α-Sr2VO4 (I4/mmm), -1.5% biaxial strain in the (100) plane, other dimensions held
functional: DFT-LDA
magnetic moment: 0.11 Bohr magnetons per atom

K2TeCl4I2 (I4/mmm)
functional: vdW-DF3-opt2
V/N: 33.0 A^3/atom

CoRu2Ni3Si6 (P4mm)
functional: HSE06 hybrid DFT
DOS within ~0.4 eV of EF: 0.220 states/eV per atom

La2CoGa8 (P4/mmm), -2% uniaxial strain along [100]
functional: optB88-vdW
calculated energy gap: 0.00 eV

VAg8 (I4/mmm)
functional: PET-OMat-S (machine-learned potential)
bulk elastic modulus: 85 GPa

NbRuN (P4/nmm)
functional: BEEF-vdW
V/N: 12.2 A^3/atom

HfNbS3Te (P3m1), +1.5% uniaxial strain along [1-100], other dimensions held
functional: vdW-DF-cx
DOS within ~0.2 eV of EF: 0.551 states/eV per atom

Fe2Pd2Ni5 (C2/m), -1.5% biaxial strain in the (010) plane
functional: PBEsol+DMFT
largest screened d-shell local moment in the paramagnetic phase: 2.599 Bohr magnetons
largest instantaneous d-shell magnetic moment: 2.802 Bohr magnetons

Hf3InP (Cmcm), +1.6% uniaxial strain along [010]
functional: DFT (PBEsol)
V/N: 20.3 A^3/atom

Mo6PtNi2 (P-3m1)
functional: PET-OMat-S (machine-learned potential)
formation energy from the elements: 0.19 eV/atom

Zr3Mo2C2N3 (R3m), at 5 GPa
functional: CHGNet 0.3.0 (machine-learned potential)
V/N: 11.5 A^3/atom

Hf5C4N (Immm)
functional: DFT (PBEsol)
formation energy from the elements: -1.23 eV/atom

SrRh2Se6 (P-31m)
functional: DFT (PBEsol)
formation energy from the elements: -0.57 eV/atom

Pb2HfTiO6 (Fm-3m)
functional: G0W0+BSE
lowest direct exciton binding energy: 0.332 eV
RI at 589 nm (incl. excitons): 2.783

4H-zinc(II) sulfide, +2% uniaxial strain along [0001], other dimensions held
functional: HSE06@PBE
calculated minimum direct band gap: 3.273 eV
experiment: unstrained ZnS (4H, P63mc): band gap 3.85 eV

TaFeSb (P63mc)
functional: HSE06 hybrid DFT
calculated energy gap: 0.27 eV
experiment: TaFeSb (F-43m): band gap 0.53 eV (room-temperature FTIR reflectance)

Ti2Fe (I4/mmm), +1% biaxial strain in the (110) plane
functional: r2SCAN meta-GGA
lattice constant a: 2.976 Å
length of lattice vector c: 9.634 Å
density ρ: 5.902 g/cc
nearest-neighbor distance averaged over all atoms: 2.544 Å
shortest Fe–neighbor distance in the first coordination shell: 2.544 Å
d_max from Fe to its first coordination shell: 2.579 Å

V5Ge3 (P63/mcm), -2% uniaxial strain along [1-100]
functional: r2SCAN meta-GGA
remark: doubtful
average strain perpendicular to the loading direction: 0.517 %

Pt5Au (Cmmm)
functional: WC
formation energy from the elements: 0.05 eV/atom

CdHgSi2P4 (I-4)
functional: DFT (PBEsol)
formation energy from the elements: -0.16 eV/atom

HfTi2SnS8 (P3m1), at 3 GPa
functional: HSE06+D3
V/N: 19.7 A^3/atom

C4H8N10O8 (P-1), +0.8% biaxial strain in the (010) plane
functional: r2SCAN+D3(BJ)
d_max from C to its first coordination shell: 1.444 Å
strain perpendicular to the (010) plane: -0.709 %

PbLi4P2 (Cmmm)
functional: rev-vdW-DF2
formation energy from the elements: -0.28 eV/atom

ordered Mg0.8Hg0.2Se (R-3m)
functional: r2SCAN meta-GGA
V/N: 21.2 A^3/atom

Li2MnCl4 (I-42m), +1.6% biaxial strain in the (001) plane
functional: WC
largest atomic spin magnetic moment: 4.281 Bohr magnetons

Pb3SnCd2Te6 (P-3m1), P-3m1 order with 0% unlike pairs
functional: DFT (PBEsol)
formation energy from the elements: -0.32 eV/atom

strontium zirconium selenide (SrZrSe3) (Pnma), -1% uniaxial strain along [001]
functional: r2SCAN meta-GGA
d_max from Sr to its first coordination shell: 3.416 Å
average strain perpendicular to the loading direction: 0.349 %

Zn2Al2SiGeO8F2 (C2)
functional: HSE06 hybrid DFT
mean Zn-site bond distance (CN = 7): 2.374 Å

KSrSb (P4/nmm)
functional: r2SCAN meta-GGA
median energy of optical excitations: 3.570 eV

LaY2Co4Ga2 (C2/m)
functional: DFT (PBEsol)
V/N: 17.4 A^3/atom

Sc2Al3BN6 (R3), +1% biaxial strain in the (0001) plane
functional: DFT (PBEsol)
average electron effective mass: 1.51 m₀

C16H11N3 (P-1), at 4 GPa
functional: rVV10
remark: doubtful: the cell isn't fully relaxed
mh* (harmonic average over directions): 1.469 m₀